Calculated properties

r²SCAN predicts that Ta<sub>4</sub>Fe<sub>4</sub>Si<sub>7</sub> [I4/mmm] has a magnetic moment of 0.00 μB/atom.
derived from HSE06, and from the study of doping limits (r2SCAN+rVV10, against HSE06's band edges) predicts that Hg<sub>2</sub>CdTe<sub>3</sub> [Cc] has a span between the two doping limits of 1.20 eV.
r²SCAN predicts that arsenic at an interstitial site in AlZr<sub>4</sub>N<sub>3</sub> [P6<sub>3</sub>/mmc] has a volume that one added As atom takes up of 6.0 Å³ and a change of the cell's net moment with one As atom added of 0.00 μB.
DD-r2SCANH with spin-orbit coupling predicts that tetragonal LaVO4 [I41/amd] has a computed band gap of 5.67 eV. When LaVO4 (monoclinic monazite, P21/c) is measured, the band gap is 3.4 eV (powder, 300 K, diffuse reflectance).
r²SCAN gives a neutral yttrium vacancy in Y<sub>2</sub>PtSi [Amm2] (μ_Y at the Y-rich limit) a formation energy of 3.77 eV.
HSE gives ScGaN2 [Pmc21] a magnetic moment of 0.00 μB/atom.
the study of a defect (r2SCAN, against HSE06's band edges, with one trapped carrier's self-interaction removed) gives interstitial Li in Mg2GeSiN4 [Pmn21] a defect's formation energy in mid-gap, under the growth that favours it of 1.15 eV and an interstitial's formation energy in mid-gap, from its element of 0.57 eV.
r²SCAN predicts that Pd<sub>6</sub>CuTe [C2/m] has a formation energy of -0.16 eV/atom.